Computed values

Within PBEsol+D3(BJ), Ba2ZnBi2 (Ibam) (-3% biaxial strain in the (010) plane) is found to have a V/N of 33.1 A^3/atom. As measured, unstrained Ba2ZnBi2 (Ibam) has a volume of 36.96 Å³/atom (200 K, diffraction).
Within MACE-MPA-0+D3(BJ) (machine-learned potential), tetragonal Zn$_{4}$GeSiO$_{8}$ (I$\bar{4}$) (uniaxial strain ∥ [100]: +1.5%) is found to have a V/N of 12.0 A^3/atom.
Within PET-OMAD-S (machine-learned potential), trigonal In$_{3}$NPAs (P3m1) is found to have a V/N of 22.8 A^3/atom.
Within DFT (PBE), rock salt KCl (Fm$\bar{3}$m) is found to have a V/N of 32.5 A^3/atom. When it is measured, the volume is 31.15 Å³/atom (diffraction).
tetragonal GeZrO$_{4}$ (P$\bar{4}$m2) was studied in TPSS, where its V/N equals 10.8 A^3/atom. Experiment gives GeZrO4 (I41/a) a volume of 10.41 Å³/atom (diffraction).
hexagonal MnAgO$_{2}$ (P6$_{3}$/mmc) was studied in DFT (PBEsol) (remark: not the ground state; doubtful: the run may have ended in a false, metastable or unconverged electronic or spin state), where its V/N equals 12.0 A^3/atom.
Hf2SnSe6 (P-3m1) was studied in PBE+D3(BJ), where its V/N equals 24.8 A^3/atom.
hexagonal Ga$_{3}$PAs$_{2}$ (P6$_{3}$mc) was studied in DFT (PBEsol), where its V/N equals 21.8 A^3/atom.